MgB2GeO6 (R-3) was studied in GW (G₀W₀@r2SCAN), where its theoretical smallest direct gap equals 7.785 eV. Within HSE06, Ag2HgSnSTe3 (Cm) (2 GPa) is found to have a volume of 30 Å³ per atom. Within PET-MAD-S 1.6 (machine-learned potential), Rb2AuI (Cmcm) is found to have an energy of formation of -1.0 eV per atom. Ca4ZnO5 (I4) (shear strain of +1.8% between the [001] and [110] directions) was studied in HSE06+BSE, where its refractive index at 589 nm with excitons equals 2.047. Ba3FeBi2O9 (P-3m1) (shear strain of +2.25% between the [11-20] and [1-100] directions) was studied in r²SCAN (remark: without LO-TO splitting), where its top optical phonon equals 564 cm⁻¹. WReSSe3 (Pmn21) was studied in rev-vdW-DF2, where its volume equals 20 Å³ per atom. Within PBEsol+DMFT, TiNiCo4 (F-43m) is found to have a theoretical band gap of 0.0 eV. Within LDA, Li2MgHgSb2 (P-4m2) is found to have a volume of 23 Å³ per atom. TaSi (Pnma) (uniaxial [001] strain of -1%) was studied in r²SCAN, where its density of states within about 0.2 eV of the Fermi level equals 0.469 states/eV per atom, its energy relative to the unstrained cell equals 1.734 meV/atom and its uniaxial stress, positive in tension equals -3.711 GPa. Al4NP3 (Cm) was studied in r2SCAN+SOC, where its volume equals 18 Å³ per atom. Within PET-MAD-S 1.6 (machine-learned potential), InGaN2 (R3m) is found to have a lowest optical phonon at the zone centre (negative if imaginary) of 65.46 cm⁻¹. Si3Ge (Fm-3m) was studied in HSE06 (remark: doubtful: the k-mesh, or the interpolation on it, may be too coarse), where its density of states within about 0.2 eV of the Fermi level equals 0.422 states/eV per atom and its mean Fermi velocity equals 16.69 10⁵ m/s. Al3Ga2Sb2As3 (Cm) (-0.5% biaxial strain in the (001) plane) was studied in HSE06, where its lattice constant a equals 13.70 Å, its lattice constant b equals 4.133 Å, its lattice constant c equals 10.16 Å, its density equals 4.558 g/cm³, its mean distance to the nearest neighbour equals 2.494 Å and its shortest distance from Ga to its first shell of neighbours equals 2.452 Å. YGaF6 (Fm-3m) was studied in MS-B86bl, where its energy of formation equals -3.2 eV per atom. Within r²SCAN, Fe2P-type CoNiP is found to have a volume of 11 Å³ per atom. 4H-gallium(II) selenide (uniaxial [11-20] strain of -2%) was studied in rVV10, where its lowest optical phonon at the zone centre (negative if imaginary) equals 11.83 cm⁻¹. Within PET-MAD-S 1.6 (machine-learned potential), Zr6WPt (I4/mmm) ([110] axis strained by -2.4%, remaining dimensions unchanged) is found to have an energy relative to the unstrained cell of 6.472 meV/atom and a uniaxial stress, positive in tension of -4.184 GPa. ScAlPAs (R3m) (+1% biaxial strain in the (11-20) plane) was studied in LDA, where its volume equals 24 Å³ per atom. Within r²SCAN, CaY2SbN (P4/mmm) is found to have a density of 5.339 g/cm³, a mean distance to the nearest neighbour of 2.587 Å, a lattice constant a of 4.762 Å, a lattice constant c of 4.851 Å and a mean distance from the Y site to its 2 nearest neighbours of 2.381 Å. Within PBEsol, TiNi2Si2 (I4/mmm) is found to have a density of states within about 0.2 eV of the Fermi level of 0.765 states/eV per atom, a shear modulus (Hill average) of 68.01 GPa, a Young's modulus (Hill average) of 181.3 GPa, an elastic constant C11 of 221.9 GPa, an elastic constant C12 of 141.4 GPa and an elastic constant C13 of 154.6 GPa. GaAl2As2Sb (Imm2) was studied in BEEF-vdW, where its energy of formation equals -0.3 eV per atom. LuInV2O8 (I-4m2) was studied in r²SCAN, where its lowest optical phonon at the zone centre (negative if imaginary) equals 70.03 cm⁻¹. Within r²SCAN, Mg2HgZn2S5 (R3m) is found to have a hole mass (harmonic mean over directions) of 0.534 m_e. Cs3LiMoWO8 (P3m1) was studied in PET-OMat-S (machine-learned potential) (remark: without LO-TO splitting), where its top optical phonon equals 898 cm⁻¹. Within r²SCAN, MoGe (P4/nmm) is found to have an elastic Debye temperature of 498.9 K. Within PET-MAD-S 1.6 (machine-learned potential), Na2PbGeTe3Se (Cm) is found to have a bulk modulus of 22 GPa. When RuIn3 (P42/mnm) is measured, a = 6.995, c = 7.236 Å (powder X-ray diffraction). RuIn3 (P42/mnm) was studied in r²SCAN, where its lattice constant a equals 7.022 Å, its lattice constant c equals 7.298 Å, its density equals 8.223 g/cm³, its mean distance to the nearest neighbour equals 2.669 Å and its mean distance from In to its 2 nearest neighbours equals 2.708 Å. Within PET-MAD-S 1.6+D3(BJ) (machine-learned potential), MgZn3STe3 (Pm) is found to have a bulk modulus of 49 GPa. BaRh2Zn3 (P6/mmm) was studied in r²SCAN, where its energy of formation equals -0.4 eV per atom. Within r2SCAN-L, Ge5C (Imm2) is found to have a volume of 19 Å³ per atom. Rb2ScCl5 (P4/mmm) was studied in PBEsol (remark: without LO-TO splitting), where its top optical phonon equals 318 cm⁻¹. Within SCAN+rVV10, RhIn (P63/mmc) is found to have a theoretical band gap of 0.0 eV.